Crystal  Space group  System  Theory  Remark  Result  observed
Ag2In2SeS3  C2  -  SCAN  doubtful: it includes the strain energy of another functional's geometry  formation energy -0.53 eV per atom  -
Se2 Te1 Zn3  P3m1  -  r²SCAN  -  orientationally averaged effective hole mass (harmonic average) 0.307 m0  -
Ba1 Si2 Sn1 Zn1  I-4m2  -  PET-MAD-S 1.6 (machine-learned potential)  without LO-TO splitting  highest phonon wavenumber at q = 0 (without LO–TO splitting) 309 cm⁻¹  -
Al1 Ga1 N1 P1  P3m1  -  r²SCAN  -  formation energy -0.49 eV per atom  -
Nb1 S6 Ta2 W1  R3  -  PBEsol  without LO-TO splitting  highest phonon wavenumber at q = 0 (without LO–TO splitting) 451 cm⁻¹  -
La1 Pb2 Pd1 Si1  I4mm  -  LDA  -  formation energy -0.47 eV per atom  -
Sc3As2  R-3m  -  r²SCAN  -  density 4.143 g/cm³; average distance from each atom to its closest neighbor 2.669 Å; unit cell dimension a 3.813 Å; cell length c 27.19 Å; average As-site bond length (6 nearest neighbors) 2.690 Å  -
Ga4 Nb1 Zr1  F-43m  -  r²SCAN  -  average DOS within approximately ±0.4 eV of the Fermi level 0.339 states/eV per atom; maximum zone-centre vibrational frequency of the computational cell 318.0 cm⁻¹  -
TiAuZn  P4mm  -  HSE06  -  average DOS within approximately ±0.2 eV of the Fermi level 0.380 states/eV per atom; spin polarisation near the Fermi level 17.77 %; maximum local spin moment 0.899 Bohr magnetons  -
Fe2 O1 Te3 Zn2  C222  -  r²SCAN  doubtful: it relaxed to a cell whose proportions differ from the given one's by over 8%  formation energy -0.34 eV per atom  -
BiInO3  Pnma  -  HSE06  -  V/N 13.7 Å^3/atom  volume 13.99 Å³/atom (diffraction)
Cd3 S2 Te1  Cmc2_1  -  PBEsol  -  maximum zone-centre vibrational frequency of the computational cell 282.0 cm⁻¹  -
Al2 Ru1  Pmmm  -  PBEsol  -  calculated electronic band gap 0.00 eV  Al2 Ru1 (Fddd): band gap 0.3 eV (polycrystal, 95% dense, Arrhenius fit of resistivity above 500 K)
Ni1 Ru1 Sc2  P4/mmm  -  r²SCAN  -  minimum optical phonon frequency ω_min at the Γ point (imaginary modes negative) 142.5 cm⁻¹  -
Ge1 Ir1 Zr1  P-62m  -  r²SCAN  -  average DOS within approximately ±0.2 eV of the Fermi level 0.487 states/eV per atom  -
cobalt(III) bromide (CoBr3)  C2/m  lattice parameters set to RhBr3 values  r²SCAN+rVV10  -  average distance from each atom to its closest neighbor 2.414 Å; average Co-site bond length (6 nearest neighbors) 2.416 Å  -